Computed values

Compound, Symmetry, System, measured, Theory, Remark, Computed widest gap near the Fermi level [eV], Computed gap between filled and empty levels [eV]
GaInN2, P3m1, "neutral native In interstitial, 36-atom cell", "In0.5Ga0.5N (alloy, wurtzite, P63mc): band gap = 1.75 eV (film, 295 K, optical absorption)", AM05, -, 0.300, 0.000
HfZrGe2O8, I-4, "neutral Zr-on-Ge antisite (site 2 of 2), 24-atom cell", -, revTPSS, -, 4.163, 4.163
carbon, -, "substitutional As atom in a sheet, 1 in 32", -, LDA, "doubtful: the moment doesn't fit the electron count, so bands are partly filled on this k-mesh", 0.501, 0.000
GaAl4Sb5, R3m, -, "Al0.8Ga0.2Sb (alloy, F-43m): band gap = 1.49 eV (300 K, cast ingot, p-type 8.6e17 to 2.8e18 cm-3, optical)", HSEsol, -, 1.316, 1.316
Mo2SSe2Te, P3m1, "Sb substituting for Mo (next to 3 S and 3 Te), 12.5% Sb", -, rev-vdW-DF2, -, 0.204, 0.000
hexagonal lanthanum oxide, -, "P-for-O substitution (4-fold site), 16.7% P", undoped La2O3 (P-3m1): band gap = 5.4 eV, r2SCAN, -, 0.843, 0.000
Hf3ZrO8, Pmm2, "neutral Hf vacancy (site 2 of 2), 24-atom cell", -, r2SCAN, -, 3.410, 0.700
InGaSe2, -, "neutral Se vacancy (next to 3 In) in a sheet, under +2% of biaxial strain in its plane, 36-atom cell", -, PBE+D3, -, 0.930, 0.930